Computed values

BaNi<sub>2</sub>Si<sub>2</sub> [C2/m] was studied in PBEsol, where its intrinsic resistivity at 300 K equals 24.6 micro-ohm cm. Within LDA, InAsS<sub>4</sub> [I-4] (remark: doubtful) is found to have a harmonic mean of the directional hole effective masses of 0.450 m_0. Within PET-OMat-S (machine-learned potential), magnesium telluride (MgTe) [F-43m] (+0.8% uniaxial strain along [001]) is found to have a volume per atom of 34.6 Å³ per atom. Experimentally, unstrained MgTe (P63mc) has a volume of 32.42 Å³/atom (diffraction). CsBeBrCl<sub>2</sub> [Cc] (-2.4% uniaxial strain along [100]) was studied in r2SCAN, where its low-frequency dielectric constant equals 5.3. Within HSE06, CaSc2AlO [P4/mmm] is found to have an E<sub>form</sub> of -1.36 eV per atom. NbAl<sub>2</sub> [P6/mmm] was studied in HISS+SOC, where its volume per atom equals 16.0 Å³ per atom. Within r²SCANh, RbBa<sub>2</sub>TaO<sub>5</sub> [Immm] (+0.8% biaxial strain in the (010) plane) is found to have a calculated lowest direct bandgap of 4.513 eV. Within r2SCAN, Al<sub>2</sub>PAs [R-3m] is found to have a calculated band gap of 0.00 eV. Within PBEsol, CdHg<sub>5</sub>Se<sub>3</sub>Te<sub>3</sub> [P3m1] is found to have a bulk modulus of 45 GPa. Within PBEsol+D3(BJ), AgPF<sub>4</sub> [P4/mmm] is found to have a volume per atom of 12.2 Å³ per atom. Within r2SCAN, Ti<sub>2</sub>TaAl<sub>3</sub> [P2/m] is found to have an intrinsic resistivity at 300 K of 19.9 micro-ohm cm. Within HSE06, Zr<sub>3</sub>Ti<sub>6</sub>C<sub>2</sub>N [C2/m] is found to have an E<sub>form</sub> of -0.70 eV per atom. Mg<sub>2</sub>NbIn [P4/mmm] was studied in SOGGA11, where its Debye temperature from elastic wave velocities equals 361.7 K. TiNbPtAl<sub>3</sub> [Amm2] was studied in PET-OMat-S (machine-learned potential), where its volume per atom equals 15.8 Å³ per atom. La<sub>2</sub>S<sub>2</sub>Te [Immm] was studied in revTPSS (remark: doubtful: it includes the strain energy of another functional's geometry), where its E<sub>form</sub> equals -2.00 eV per atom. Within PBEsol, Cs<sub>2</sub>Ga<sub>2</sub>As<sub>2</sub>O [C2/m] is found to have a calculated band gap of 0.96 eV.